## LuInSc₂Tl₄Se₈ in C2/m, No. 12, at 0.5 GPa
r²SCAN results
length of lattice vector a: 13.88 angstrom
lattice parameter b: 8.009 angstrom
c: 8.989 angstrom
density ρ: 7.093 g/cm^3
nearest-neighbor distance averaged over all atoms: 2.885 angstrom
distance from selenium to the closest atom in its first coordination shell: 2.742 angstrom

## LaScAg₂Cd₂P₄ in P3m1, No. 156
HSE06 results
length of lattice vector a: 4.201 angstrom
c: 27.36 angstrom
density ρ: 5.941 g/cm^3
nearest-neighbor distance averaged over all atoms: 2.655 angstrom

## K₂S₃ in Cmc2₁, No. 36, +2.4% uniaxial strain along [100]
GGA-PBEsol results
length of lattice vector a: 7.340 angstrom
lattice parameter b: 9.900 angstrom
c: 7.271 angstrom
density ρ: 2.192 g/cm^3
nearest-neighbor distance averaged over all atoms: 2.507 angstrom
distance from potassium to the closest atom in its first coordination shell: 3.078 angstrom
observed: K2S3 (Cmc21): a = 7.309, b = 9.914, c = 7.473 Å (diffraction, on the paper's own axes); unstrained K2S3 (Cmc21): density = 2.102 g/cm³

## Ca2Eu2Ni3B5 in C2/m
PBE+U results
length of lattice vector a: 12.19 angstrom
lattice parameter b: 3.863 angstrom
c: 10.43 angstrom
conventional unit cell angle β: 115.4 °

## Hf2ZrS3Se3 in Cm
r2SCAN+D3(BJ) results
length of lattice vector a: 13.67 angstrom
lattice parameter b: 3.693 angstrom
c: 8.868 angstrom
density ρ: 6.027 g/cm^3
nearest-neighbor distance averaged over all atoms: 2.575 angstrom
conventional unit cell angle β: 105.9 °

## Cd₆SnS₃Se₄ in Cm, No. 8
r²SCAN results
length of lattice vector a: 17.32 angstrom
lattice parameter b: 3.996 angstrom
c: 9.772 angstrom
density ρ: 6.380 g/cm^3
nearest-neighbor distance averaged over all atoms: 2.762 angstrom
conventional unit cell angle β: 112.0 °

## Mg₂RuFeO₆ in R3, No. 146, R3 order with 100% unlike pairs
r²SCAN results
remark: doubtful: the run may have ended in a false, metastable or unconverged electronic or spin state
length of lattice vector a: 5.026 angstrom
c: 13.46 angstrom
density ρ: 5.102 g/cm^3
nearest-neighbor distance averaged over all atoms: 1.932 angstrom

## Ga₂Al₃O₈ in C2/m, No. 12, -0.5% uniaxial strain along [100]
r²SCAN results
length of lattice vector a: 9.697 angstrom
lattice parameter b: 5.720 angstrom
c: 4.898 angstrom
density ρ: 4.576 g/cm^3
nearest-neighbor distance averaged over all atoms: 1.858 angstrom
distance from aluminum to the closest atom in its first coordination shell: 1.868 angstrom

## UPtSn in P6̄2m, No. 189
GGA-PBEsol results
length of lattice vector a: 7.301 angstrom
c: 4.144 angstrom
density ρ: 14.37 g/cm^3
nearest-neighbor distance averaged over all atoms: 2.854 angstrom

## C2H3AgClN in P21/m, at 0.5 GPa
r2SCAN+D3(BJ) results
length of lattice vector a: 3.715 angstrom
lattice parameter b: 6.123 angstrom
c: 9.054 angstrom
density ρ: 2.993 g/cm^3
nearest-neighbor distance averaged over all atoms: 1.386 angstrom
avg. 1NN shell distance (Ag site): 2.029 angstrom

## LiIn₂Se₃I in Cm, No. 8
HSE06 results
length of lattice vector a: 14.02 angstrom
lattice parameter b: 4.146 angstrom
c: 7.506 angstrom
density ρ: 4.626 g/cm^3
nearest-neighbor distance averaged over all atoms: 2.601 angstrom
conventional unit cell angle β: 98.94 °

## Rh2O3(II)-type Fe₂O₃
r²SCAN results
length of lattice vector a: 7.459 angstrom
lattice parameter b: 5.102 angstrom
c: 5.255 angstrom
density ρ: 5.304 g/cm^3
nearest-neighbor distance averaged over all atoms: 1.978 angstrom
distance from iron to the closest atom in its first coordination shell: 1.977 angstrom
observed: Fe2O3 (hematite, R-3c): density = 5.26 g/cm³ (specific gravity)

## SrZrTeO₆ in P312, No. 149
HSE06 results
length of lattice vector a: 5.399 angstrom
c: 5.302 angstrom
density ρ: 4.993 g/cm^3
nearest-neighbor distance averaged over all atoms: 2.013 angstrom
distance from oxygen to the closest atom in its first coordination shell: 1.921 angstrom
longest O bond length in the first coordination shell: 2.098 angstrom

## BaZnPb₂ in I4/mmm, No. 139
r²SCAN results
length of lattice vector a: 5.195 angstrom
c: 17.82 angstrom
density ρ: 8.521 g/cm^3
nearest-neighbor distance averaged over all atoms: 3.300 angstrom
distance from barium to the closest atom in its first coordination shell: 3.278 angstrom
longest Ba bond length in the first coordination shell: 3.821 angstrom

## ZrCu2Sn in P63/mmc
r²SCAN results
length of lattice vector a: 4.297 angstrom
c: 8.438 angstrom
density ρ: 8.298 g/cm^3
nearest-neighbor distance averaged over all atoms: 2.591 angstrom

## Ga₈Se₅S₃ in P3m1, No. 156
HSE06+D3 results
length of lattice vector a: 3.696 angstrom
c: 32.42 angstrom
density ρ: 4.541 g/cm^3
nearest-neighbor distance averaged over all atoms: 2.410 angstrom
distance from gallium to the closest atom in its first coordination shell: 2.361 angstrom
longest Ga bond length in the first coordination shell: 2.457 angstrom

## C₁₃H₁₂Cl₂N₂OZn in P1̄, No. 2, at 2 GPa
HSE06+D3 results
length of lattice vector a: 7.860 angstrom
lattice parameter b: 8.379 angstrom
c: 10.66 angstrom
density ρ: 1.851 g/cm^3
nearest-neighbor distance averaged over all atoms: 1.233 angstrom
distance from oxygen to the closest atom in its first coordination shell: 1.328 angstrom
observed: C13H12Cl2N2OZn (P-1): a = 7.996, b = 9.379, c = 11.06 Å (single crystal, 293 K, single-crystal X-ray diffraction, on the paper's own axes)

## U₂N₂Te in I4/mmm, No. 139
GGA-PBEsol results
length of lattice vector a: 3.829 angstrom
c: 12.37 angstrom
density ρ: 11.57 g/cm^3
nearest-neighbor distance averaged over all atoms: 2.451 angstrom
distance from uranium to the closest atom in its first coordination shell: 2.230 angstrom
longest U bond length in the first coordination shell: 2.230 angstrom
observed: a = 3.967, c = 12.58 Å (diffraction), density = 10.64 g/cm³ ((Na0.25Bi0.75)2O2Cl type, X-ray density)

## monoclinic KO3Cl in P21/m
GGA-PBEsol results
length of lattice vector a: 4.626 angstrom
lattice parameter b: 5.597 angstrom
c: 7.047 angstrom
density ρ: 2.359 g/cm^3
nearest-neighbor distance averaged over all atoms: 1.757 angstrom
conventional unit cell angle β: 109.0 °
observed: a = 4.657, b = 5.591, c = 7.099 Å (single crystal, single-crystal X-ray diffraction, on the paper's own axes), density = 2.32 g/cm³ (monoclinic, specific gravity)

## RbMg₄Sb₃ in P4/mmm, No. 123, +0.5% uniaxial strain along [001]
HSE06 results
length of lattice vector a: 4.710 angstrom
c: 11.37 angstrom
density ρ: 3.607 g/cm^3
nearest-neighbor distance averaged over all atoms: 2.993 angstrom
distance from antimony to the closest atom in its first coordination shell: 2.818 angstrom
longest Sb bond length in the first coordination shell: 2.983 angstrom

## MnSn₆ in Cmcm, No. 63
r²SCAN results
length of lattice vector a: 9.010 angstrom
lattice parameter b: 6.765 angstrom
c: 11.72 angstrom
density ρ: 7.136 g/cm^3
nearest-neighbor distance averaged over all atoms: 2.913 angstrom
distance from manganese to the closest atom in its first coordination shell: 2.827 angstrom

## C₂₉H₂₃OP in Cc, No. 9, at 1 GPa
rVV10 results
length of lattice vector a: 15.40 angstrom
lattice parameter b: 9.354 angstrom
c: 14.81 angstrom
density ρ: 1.368 g/cm^3
nearest-neighbor distance averaged over all atoms: 1.149 angstrom
distance from phosphorus to the closest atom in its first coordination shell: 1.512 angstrom
observed: C29H23OP (Cc): a = 15.88, b = 9.954, c = 15.133 Å (single crystal, 273 K, single-crystal X-ray diffraction, on the paper's own axes)

## V2NbGa2 in P4/mbm, -0.8% uniaxial strain along [110]
r²SCAN results
length of lattice vector a: 6.762 angstrom
c: 3.245 angstrom
density ρ: 7.482 g/cm^3
nearest-neighbor distance averaged over all atoms: 2.499 angstrom
distance from niobium to the closest atom in its first coordination shell: 2.660 angstrom
longest Nb bond length in the first coordination shell: 3.245 angstrom

## CrMnRh4Al2 in P4/mmm
GGA-PBEsol results
length of lattice vector a: 4.205 angstrom
c: 5.999 angstrom
density ρ: 8.963 g/cm^3
nearest-neighbor distance averaged over all atoms: 2.578 angstrom

## Cr₂C in Fddd, No. 70, -4.5% biaxial strain in the (001) plane
r²SCAN results
length of lattice vector a: 3.909 angstrom
lattice parameter b: 7.029 angstrom
c: 14.51 angstrom
density ρ: 7.731 g/cm^3
nearest-neighbor distance averaged over all atoms: 2.065 angstrom
distance from carbon to the closest atom in its first coordination shell: 2.011 angstrom

## Hf₂Pt₂Co₂ZnGa in P4̄m2, No. 115
GGA-PBEsol results
length of lattice vector a: 4.396 angstrom
c: 6.104 angstrom
density ρ: 14.08 g/cm^3
nearest-neighbor distance averaged over all atoms: 2.673 angstrom
distance from hafnium to the closest atom in its first coordination shell: 2.670 angstrom
longest Hf bond length in the first coordination shell: 2.682 angstrom

## Pb₃CdSe₄ in I4/mmm, No. 139, at 8 GPa
r²SCAN results
length of lattice vector a: 5.862 angstrom
c: 11.59 angstrom
density ρ: 8.754 g/cm^3
nearest-neighbor distance averaged over all atoms: 2.839 angstrom
distance from lead to the closest atom in its first coordination shell: 2.897 angstrom
longest Pb bond length in the first coordination shell: 3.066 angstrom

## Zr₃NiLiCuAl₃ in P6̄2c, No. 190, at 6 GPa
r²SCAN results
length of lattice vector a: 6.443 angstrom
c: 7.905 angstrom
density ρ: 5.653 g/cm^3
nearest-neighbor distance averaged over all atoms: 2.537 angstrom
distance from copper to the closest atom in its first coordination shell: 2.488 angstrom
longest Cu bond length in the first coordination shell: 2.780 angstrom

## Hf₅ZrO₂ in C2, No. 5
r²SCAN results
length of lattice vector a: 9.679 angstrom
lattice parameter b: 5.560 angstrom
c: 6.023 angstrom
density ρ: 12.29 g/cm^3
nearest-neighbor distance averaged over all atoms: 2.236 angstrom
conventional unit cell angle β: 122.1 °

## BaAgCuSe₂ in Cmme, No. 67
HSE06 results
length of lattice vector a: 6.038 angstrom
lattice parameter b: 14.19 angstrom
c: 5.760 angstrom
density ρ: 6.281 g/cm^3
nearest-neighbor distance averaged over all atoms: 2.604 angstrom

## Pt₆GeSi₂ in Fmmm, No. 69, +0.8% biaxial strain in the (001) plane
r²SCAN results
length of lattice vector a: 5.642 angstrom
lattice parameter b: 6.104 angstrom
c: 16.75 angstrom
density ρ: 14.96 g/cm^3
nearest-neighbor distance averaged over all atoms: 2.495 angstrom
distance from silicon to the closest atom in its first coordination shell: 2.489 angstrom

## Zr2B3 in Cmcm
r²SCAN results
length of lattice vector a: 3.540 angstrom
lattice parameter b: 20.43 angstrom
c: 3.198 angstrom
density ρ: 6.171 g/cm^3
nearest-neighbor distance averaged over all atoms: 2.125 angstrom
distance from boron to the closest atom in its first coordination shell: 1.844 angstrom